DFT (r2SCAN) predicts that rock-salt SnS has a longitudinal speed of sound in a polycrystal of 4.561 km/s, a transverse speed of sound in a polycrystal of 2.556 km/s and an elastic Debye temperature of 291.7 K. In the lab, SnS (Pnma) shows a longitudinal speed of sound of 3715 m/s (ultrasonic pulse echo) and a transverse speed of sound of 1701 m/s (ultrasonic pulse echo). In the lab, SnS (orthorhombic, Pnma) shows a Debye temperature of 270 K (80 K).

DFT-PBEsol gives MgGeN2 (I-42d) a longitudinal speed of sound in a polycrystal of 7.721 km/s, a transverse speed of sound in a polycrystal of 4.242 km/s and an elastic Debye temperature of 619.2 K.

GFN1-xTB (tight binding) gives 3C-GeC a longitudinal speed of sound in a polycrystal of 7.323 km/s, a transverse speed of sound in a polycrystal of 4.379 km/s and an elastic Debye temperature of 622.9 K.

GFN1-xTB (tight binding) gives altaite (PbTe) a longitudinal speed of sound in a polycrystal of 4.198 km/s, a transverse speed of sound in a polycrystal of 2.320 km/s and an elastic Debye temperature of 247.2 K. In experiments on it, the longitudinal speed of sound is 2910 m/s (rock-salt, ultrasonic), the transverse speed of sound is 1600 m/s (NaCl type) and the Debye temperature is 176.7 K (rock salt, 0 K, from elastic constants, ultrasonic wave velocity).